Simulation summary

Compound	Space group	System	Functional	Remark	Result	experimental value
BiGaTeO6	P321	-	r2SCAN meta-GGA	-	net magnetic moment μ 0.0 μ_B/atom	-
GdNiO₂	C2/m, no. 12	-	r2SCAN+U	-	volume per atom 16 Å3/atom	-
keutschite (AgAsCu₂S₄)	-	-	HSE06 hybrid DFT	-	calculated band gap 1.5 eV	-
Ag₂KS₄Sb	P3₂21, no. 154	-	r2SCAN+rVV10	-	volume per atom 26 Å3/atom	Ag2KS4Sb (I-42m): volume = 25.01 Å³/atom (diffraction)
KLiMgTe₂	P2/m, no. 10	-	the study of doping limits (r2SCAN, against HSE06's band edges)	-	p-type pinning level E_pin − E_VBM 0.60 eV; n-type Fermi-level limit below E_C 0.362 eV	-
Mg₃MoO₆	R-3, no. 148	-	an optimally tuned hybrid (PBE-based)	-	tuned fraction of short-range exact exchange 23.5 %; Wannier function spread (tuning orbital) 1.08 Å²	-
Cd₃PdRb	R-3m, no. 166	(11-26)-oriented surface	r2SCAN+rVV10	-	workfunction 3.0 eV	-
Cu₁₆NaNi₄₇	I4/mmm, no. 139	-	r2SCAN meta-GGA	-	volume per atom 11 Å3/atom	-
InMg₂N₄Sb	Pmn2₁, no. 31	-	r2SCAN+rVV10	-	formation energy from the elements -0.5 eV/atom	-
Er2Si2O7	C2/m	-	G0W0 from r2SCAN	4f levels left out	calculated G₀W₀ gap 7.71 eV	-
Cu₁₀MgY	Pmmm, no. 47	-	r2SCAN meta-GGA	-	bulk modulus B 121 GPa	-
GeS₈SiSr₄	Pmc2₁, no. 26	-	r2SCAN+rVV10	-	formation energy from the elements -1.7 eV/atom	-
Ga₂Ge₂O₇	C2/c, no. 15	-	HSE06 hybrid DFT	-	calculated minimum vertical gap between the valence and conduction bands 4.73 eV; calculated E_g^SOC 4.73 eV; ρ 4.92 g/cm³; signed distance to the hull of all other phases (positive above) 14 meV atom⁻¹	-
AgCuGa₂O₄	P-6m2, no. 187	-	HSE06 with spin-orbit coupling	-	calculated band gap 1.6 eV	-
GeTe₄Y₄	C2/m, no. 12	-	r2SCAN+rVV10	-	ρ 5.55 g/cm³; signed distance to the hull of all other phases (positive above) -7 meV atom⁻¹; E_coh 5.06 eV/atom	-
CeN₂Sr	R-3m, no. 166	-	the study of doping limits (r2SCAN, against HSE06's band edges)	-	n-type Fermi-level limit below E_C -0.09 eV; p-type pinning level E_pin − E_VBM 1.11 eV; lower of the two doping limits, each measured into the gap from its band edge -0.09 eV	-
Sc7CrW12O48	P1	-	r2SCAN meta-GGA	-	formation energy from the elements -2.7 eV/atom	-
Cd₂₃Hg₈ReTe₃₂	P-42m, no. 111	-	r2SCAN+rVV10	-	ρ 6.36 g/cm³; signed distance to the hull of all other phases (positive above) 61 meV atom⁻¹; E_coh 2.30 eV/atom; density of states at the Fermi energy 0.00 per eV per atom	-
Ag₃Cd₂Sr₃	Cmcm, no. 63	-	r2SCAN meta-GGA	-	shear modulus G 13 GPa; modulus of elasticity 36 GPa	-
Cl₃HgTl	Pnma, no. 62	(010)-oriented surface	r2SCAN+rVV10	-	surface energy 0.3 J/m^2	-
Mg₃SeTe₂	Cmc2₁, no. 36	-	HSE06 hybrid DFT	-	calculated minimum vertical gap between the valence and conduction bands 3.37 eV; calculated E_g^SOC 3.13 eV	-
Ge₄Tm₂V₃	P2₁/c, no. 14	-	r2SCAN meta-GGA	4f moments left out	net magnetic moment μ 0.0 μ_B/atom	-
Nb4CoSi	P4/mcc	(101) surface, no spin	r2SCAN meta-GGA	-	surface energy 2.6 J/m^2	-
AuHf₂	I4/mmm, no. 139	(107)-oriented surface	r2SCAN meta-GGA	-	workfunction 4.0 eV	-
Be₂HgSe₃	Fdd2, no. 43	-	HSE06 hybrid DFT	-	calculated minimum vertical gap between the valence and conduction bands 2.55 eV	-
Ni₄Pb₃Sn	Pmmn, no. 59	-	r2SCAN meta-GGA	-	volume per atom 18 Å3/atom	-
CdAsP	Pna21	-	r2SCAN meta-GGA	-	bulk modulus B 55 GPa	-
Ca₃Cu₂Mg₂P₄	P-3m1, no. 164	Ga in an interstitial position (Gaᵢ)	the study of a defect (r2SCAN, against HSE06's band edges)	-	E_f(defect) at E_F = (E_V + E_C)/2 for the most favorable chemical potentials 3.00 eV; ΔE_f of the interstitial (E_F at mid-gap, μ of the pure element) 2.91 eV	-
Mn9Fe4Ga11	Cmmm	-	r2SCAN meta-GGA	-	average energy of a set of vacancies 0.25 eV	-
Br₂Er₂Si	P-3m1, no. 164	-	r2SCAN+rVV10	-	shear modulus G 18 GPa; modulus of elasticity 45 GPa	-
GeNiO₆Te	P4₂nm, no. 102	-	r2SCAN+U	-	volume per atom 10 Å3/atom	-
SnGeO4	Cmmm	-	HSE06 hybrid DFT	-	calculated minimum vertical gap between the valence and conduction bands 3.05 eV; calculated E_g^SOC 3.05 eV	-